Simulation summary

compound	symmetry	system	method	remark	highest optical phonon frequency at Γ [cm^-1]	measured
BBiO4	I-4	-	DFT (PBEsol)	without LO-TO splitting	916	-
CuBiBr2I2	P2/m	-	PET-OMAD-S+D3(BJ) (machine-learned potential)	without LO-TO splitting	174	-
AlB7N4P4	Pmm2	-	PET-MAD-S 1.6+D3(BJ) (machine-learned potential)	without LO-TO splitting	1320	-
Zr3Mn3Sn2	P-6m2	-	MACE-MPA-0 (machine-learned potential)	without LO-TO splitting	154	-
WS2	P63/mmc	+2.4% biaxial strain in the (0001) plane, other dimensions held	r2SCAN+D3(BJ)-ATM	without LO-TO splitting	429	WS2 (P63/mmc): highest zone-centre phonon = 438 cm⁻¹ (at 300 K, by infrared reflectance, on a pressed pellet)
NbWCO	Pmma	-	PET-MAD-S 1.6 (machine-learned potential)	without LO-TO splitting	841	-
WC-type TaC	P-6m2	-	PET-MAD-S 1.6 (machine-learned potential)	without LO-TO splitting	432	-
Rb2Se	Fm-3m	in the Rb2S lattice	DFT (PBEsol)	without LO-TO splitting	123	-